Crystal, Symmetry, System, Theory, Remark, Volume per atom [A^3/atom], lab value
rhombohedral ordered Zn0.4Cd0.6S0.6Te0.4, R3m, -, r2SCAN, -, 27, -
orthorhombic Sc2Ni2Zn, Immm, -, r2SCAN, -, 16, -
orthorhombic caesium lead iodide, Cmcm, ε_biax = +0.8% in the (001) plane, PBEsol, -, 45, "unstrained CsPbI3 (Pnma): volume = 44.51 Å³/atom (295 K, diffraction)"
tetragonal Cr3FeCo4, I4/mmm, -, PET-OMat-S (machine-learned potential), -, 11, -
tetragonal NiRu4, I4/mmm, -, PET-OMat-S (machine-learned potential), -, 13, -
UNi4Zn, F-43m, +2.4% biaxial strain in the (001) plane, LDA+SOC, -, 13, -
tetragonal In7N2P5, I-4m2, -, LAK, -, 23, -
monoclinic InFeGaF6, C2, -, r2SCAN, -, 16, -
hexagonal silicon dioxide, P6_322, "ε_[0001] = -2.4%, uniaxial", rigid-ion Morse (force field), doubtful, 17, "unstrained SiO2 (P3221): volume = 12.58 Å³/atom (298 K, diffraction)"
tetragonal USiS, P4/nmm, -, TM, -, 18, volume = 19.59 Å³/atom (diffraction)
rhombohedral Zr4Cr3C2N5, R3m, -, r2SCAN, -, 11, -
monoclinic CaMg2S3, C2/c, -, PET-OMAD-S (machine-learned potential), -, 19, -
InN, P42/mnm, -, PBEsol, -, 16, InN (P63mc): volume = 15.39 Å³/atom (diffraction)
trigonal ordered Al0.5Ga0.5P0.75As0.25, P3m1, -, r2SCAN, -, 21, -
trigonal SrPbH2O2ClBr, P3m1, "ε_[11-20] = -0.8%, uniaxial", CHGNet 0.3.0 (machine-learned potential), -, 20, -
Zn2SiO4-V, Imma, -1.2% biaxial strain in the (100) plane, PBEsol, -, 10, unstrained Zn2SiO4 (Imma): volume = 9.90 Å³/atom (diffraction)
Ca2VO4, Pbam, no spin, PBEsol, -, 12, -
tetragonal BaNiSn3, I4mm, -, r2SCAN, -, 26, -
Pb2CdS2Se, Imm2, -, HSE06, -, 25, -
cubic TlHgBr3, Pm-3m, -, PBEsol, -, 33, -
Co2RhNi2Al5, Amm2, +0.5% biaxial strain in the (010) plane, r2SCAN, -, 12, -
orthorhombic MgIrSn2, Cmcm, -, r2SCAN, -, 20, -
Ce2S2Cl5, Cmmm, -, SevenNet-0 (machine-learned potential), -, 35, -
trigonal HfAlNbN3, P-3m1, "P-3m1 chemical order, 0% hetero-pairs", PET-OMAD-S (machine-learned potential), -, 10, -